First-principles data

r²SCAN run on Ir1 La1 Zn1 (Pnma) finished: volume-normalised absorption cross-section of a small spherical particle in water over 400–700 nm = 13 μm²/μm³, volume-normalised absorption cross-section of a small spherical particle in water over 700–1350 nm = 5.4 μm²/μm³
r²SCAN run on Cs1 O8 Rh1 S2 (P-3) finished: 5p orbital population per Cs atom (occupied states) = 6.0, occupied Cs 5p band centre relative to the VBM = -6.55 eV, 4d orbital population per Rh atom (occupied states) = 7.3, occupied Rh 4d band centre relative to the VBM = -1.95 eV, 3p orbital population per S atom (occupied states) = 1.2, occupied S 3p band centre relative to the VBM = -7.28 eV
r²SCAN run on Al3 Ce1 Pd2 (P6/mmm) (remark: One compound that might be among its lowest competing phases, CePdAl (from the Materials Project, space group Pmmn, with 42 atoms in its primitive cell), went uncalculated, so the energy above the hull may be too low) finished: ΔE_hull = 0.0 meV per atom
r²SCAN run on Ga3 Ni2 Pt3 (P63/mcm) finished: interband imaginary permittivity ε″ at 0.5 eV = 43, interband imaginary permittivity ε″ at 0.75 eV = 26, interband imaginary permittivity ε″ at 1 eV = 22, interband imaginary permittivity ε″ at 1.25 eV = 23, interband imaginary permittivity ε″ at 1.5 eV = 25, interband imaginary permittivity ε″ at 2 eV = 20
r²SCAN run on F6 Fr1 K5 (C2/m) finished: valence-band separation E_v1 − E_v2 = 0.00 eV
r²SCAN run on La3 Rh2 (R-3c) finished: elastic constant C11 = 70.2 GPa, elastic constant C12 = 41.4 GPa, elastic constant C13 = 37.8 GPa, elastic constant C33 = 74.7 GPa, elastic constant C44 = 18.4 GPa, elastic constant C14 = -0.3 GPa
r²SCAN+rVV10 run on Ba1 S3 Se1 (Pnma) finished: electric field gradient (EFG) V_zz at barium nuclei = 2.75 ×10²¹ V/m², EFG asymmetry (Ba) = 0.63, magnitude of the Ba quadrupole coupling constant = 15.7 MHz, maximum barium nuclear quadrupole resonance (NQR) frequency = 8.36 MHz, electric field gradient (EFG) V_zz at selenium nuclei = -26.7 ×10²¹ V/m², EFG asymmetry (Se) = 0.01
r²SCAN run on Ni2AuSi4 (R-3m) finished: interband imaginary permittivity ε″ at 0.5 eV = 13, interband imaginary permittivity ε″ at 0.75 eV = 13, interband imaginary permittivity ε″ at 1 eV = 16, interband imaginary permittivity ε″ at 1.25 eV = 14, interband imaginary permittivity ε″ at 1.5 eV = 14, interband imaginary permittivity ε″ at 2 eV = 17
r²SCAN run on Ba2 Br1 Gd1 O3 (P4/nmm) finished: separation of the two highest valence bands in the VBM spin channel = 0.00 eV
r²SCAN run on Ir1 Ni2 Sc8 (C2/m) finished: formation energy from the elements = -0.44 eV per atom
r²SCAN run on C3 Sc8 Se2 (C2/m) finished: maximum ρλ over the transport axes = 28.5 ×10⁻¹⁶ Ω m², transport spin polarization = 11 %
r²SCAN run on Mg2Pt9Cu (P4/mmm) finished: calculated E_g = 0.00 eV